- Th2Ni2InBi in I-42d: r²SCAN volume 24 A^3/atom
- Y2Zr3O9 in P-1, triclinic: r²SCAN volume 12 A^3/atom
- TlIn2I3 in P-3m1, trigonal: r2SCAN+rVV10 volume 36 A^3/atom
- K2MgTe2 in Ibam: r2SCAN+rVV10 volume 37 A^3/atom
- InTe in Fm-3m: PBEsol volume 29 A^3/atom [measured: volume = 29.22 Å³/atom (diffraction)]
- AgScTe2 in R-3m: r²SCAN volume 27 A^3/atom
- H2Se4O9 in P-1, triclinic: r2SCAN+rVV10 volume 14 A^3/atom
- TiTa5Re4 in P4/mmm, tetragonal: r²SCAN volume 16 A^3/atom
- Cs2KCuSiTe4 in P2_12_12_1, orthorhombic, spin-restricted: HSE06 volume 39 A^3/atom
- δ-GeS2 in I41/acd: r2SCAN+rVV10 volume 24 A^3/atom [measured: GeS2 (I-42d): volume = 22.88 Å³/atom (diffraction)]
- CuAu-ordered CuGaSe2: r²SCAN volume 22 A^3/atom [measured: CuGaSe2 (I-42d): volume = 21.76 Å³/atom (293 K, diffraction)]
- Ni2InGa in P6_3/mmc, hexagonal: r²SCAN volume 14 A^3/atom